Calculated properties

LDA gives LiBSiS4 (I-4) a V/N of 17.5 Å3/atom.
PBEsol predicts that tetragonal zircon BVO (remark: without LO-TO splitting) has a highest phonon wavenumber at q = 0 (without LO–TO splitting) of 862 1/cm. Experimentally, it has a highest zone-centre phonon of 858 cm⁻¹ (Raman).
r2SCAN predicts that tetragonal AlZr2Ti (P4/mmm, no. 123) has a density of states within about 0.2 eV of the Fermi energy of 1.047 states/eV per atom, a Fermi-surface average of vF of 3.310 10⁵ m/s, an orientationally averaged unscreened plasma frequency of 4.683 eV, an ab-plane unscreened plasma frequency of 4.863 eV, an intraband plasma energy for polarisation parallel to the c axis of 4.301 eV and an orientation-averaged ρλ product of 9.407 10⁻¹⁶ Ω m².
PET-OMAD-S (machine-learned potential) predicts that hexagonal CaRh3GaGe (P-6m2, no. 187) has a B0 of 139 GPa.
r2SCAN gives Al2O3 (Pnma) an average nearest-neighbor distance of 1.782 Å, a lattice constant a of 5.368 Å, a b of 2.797 Å and an Al-site bond distance averaged over the first neighbor shell of 2.233 Å.
r2SCAN predicts that trigonal BaMg2N2 (P-3m1, no. 164) (at 9 GPa) (remark: without LO-TO splitting) has a highest phonon wavenumber at q = 0 (without LO–TO splitting) of 539 1/cm.
PET-OMat-S (machine-learned potential) predicts that monoclinic ordered Mo0.5W2.5RuCN (C2, no. 5) has a B0 of 303 GPa.
LDA gives monoclinic Au4AgIn (C2/m, no. 12) (+1.6% uniaxial strain along [001]) a density of states within about 0.2 eV of the Fermi energy of 0.330 states/eV per atom, an energy difference ΔE with respect to the unstrained lattice of 0.425 meV/atom and a uniaxial normal stress (compression negative) of 0.119 GPa.
PET-OMAD-S (machine-learned potential) predicts that tetragonal BaPdGeSi2 (I4mm, no. 107) has a formation energy per atom of -0.59 eV atom⁻¹.
PBEsol gives monoclinic CoAlSi (P2_1/m, no. 11) a formation energy per atom of -0.50 eV atom⁻¹.
HSE06+D3 gives rhombohedral Bi2Te3 (R-3m) a computed direct band gap of 0.862 eV. As measured, it has a smallest direct gap of 0.18 eV.
r²SCAN+D3(BJ)-ATM+SOC predicts that tetragonal ordered CuIn0.5Ga0.5Te2 (I-42m, no. 121) (+1.5% biaxial strain in the (001) plane) (remark: doubtful: the gap is so narrow that the bands may be crossed or inverted) has a computed VBM–CBM gap of 0.06 eV. As measured, CuIn0.5Ga0.5Te2 (alloy, I-42d) has a band gap of 1.27 eV (film, optical absorption).
WC predicts that monoclinic NaAgFeBr4 (P2/m, no. 10) has a net magnetic moment μ of 0.57 μB per atom.
PBEsol gives orthorhombic AuZn (Pmma, no. 51) a V/N of 15.3 Å3/atom. Experimentally, AuZn (Pm-3m) has a volume of 15.58 Å³/atom (diffraction).
r2SCAN gives W3Ni2 (C2/m) a density of states within about 0.2 eV of the Fermi energy of 0.490 states/eV per atom, a G_VRH of 113.4 GPa, an aggregate Young's modulus Y (VRH) of 300.5 GPa, a Poisson's ratio from the Hill-averaged bulk and shear moduli of 0.325, an isotropic aggregate VP of 5.188 km/s and a speed of sound (shear waves, polycrystal) of 2.643 km/s.
LDA gives tetragonal Rb2VF4 (I4/mmm, no. 139) (-1% biaxial strain in the (001) plane) a net magnetic moment μ of 0.00 μB per atom.